Computed values

barium peroxide (BaO2) (space group Cmcm)
functional: LDA
computed band gap: 2.39 eV

Cu2HfCa (space group P4/mmm)
functional: HSE06
computed band gap: 0.00 eV

ordered LaNi4Si0.5Ge0.5 (space group Immm)
functional: r²SCAN+rVV10
computed band gap: 0.00 eV

SnPt2ZrCa (space group I-4m2)
functional: HSE06
computed band gap: 0.00 eV

LiFeF6 (space group R-3), on the lattice of LiOsF6
functional: LDA
remark: doubtful: it relaxed to a cell whose proportions differ from the given one's by over 8%
computed band gap: 1.21 eV

zinc silicon nitride (ZnSiN2) (space group R-3m), at 8 GPa
functional: LDA
computed band gap: 2.34 eV

Ge2MnSe4 (space group R-3m), at 3 GPa
functional: rVV10
computed band gap: 0.00 eV

SnCu2MgS4 (space group P-42m)
functional: HSE06
computed band gap: 1.20 eV
observed: SnCu2MgS4 (I-42m): band gap 1.6 eV

GeSiC2 (space group R3m)
functional: PBEsol0
computed band gap: 1.77 eV

tungsten monohydride (WH) (space group P6_3/mmc), -1.5% biaxial strain in the (0001) plane
functional: HSE06
computed band gap: 0.00 eV

ordered Sr0.5Ca2.5Ga2As4 (space group C2)
functional: HSE06
computed band gap: 1.21 eV

PtSc3Y3Si2 (space group P-62m)
functional: HSE06
computed band gap: 0.00 eV

chalcopyrite zinc tin arsenide (space group I-42d)
functional: HSE06
computed band gap: 0.68 eV
observed: band gap 0.73 eV (chalcopyrite, at Γ)

Y3TeS2 (space group P-3m1)
functional: HSE06
computed band gap: 0.00 eV

InSc2N3 (space group I4/mmm), +2.25% biaxial strain in the (001) plane
functional: evGW0@PBEsol
computed band gap: 1.78 eV

ordered Sn0.25Ge0.75 (space group R-3m), +3% uniaxial strain along [11-20], other dimensions held
functional: PBEsol
computed band gap: 0.00 eV

aluminum monosulfide (AlS) (space group C2/m)
functional: TASK
computed band gap: 2.26 eV

Ni4BP (space group P4/mmm)
functional: mBEEF
computed band gap: 0.00 eV

ordered Cs0.5K0.5MgSb0.75As0.25 (space group I4mm)
functional: HSE06
computed band gap: 1.59 eV

chalcopyrite CuBS2
functional: LDA
computed band gap: 1.61 eV
observed: band gap 3.61 eV (powder, UV-Vis diffuse reflectance)

Bi2CaBa2 (space group P-3m1)
functional: r2SCAN
computed band gap: 0.44 eV

Rb2V2Br3Cl3 (space group Pm)
functional: mTASK
remark: not the ground state
computed band gap: 2.01 eV

MgGeAs2O8 (space group C2/m), on the lattice of MgGeP2O8
functional: HSE06
computed band gap: 4.40 eV

Ba2Sc2O5 (space group P4/mmm)
functional: DD-PBE0
computed band gap: 3.62 eV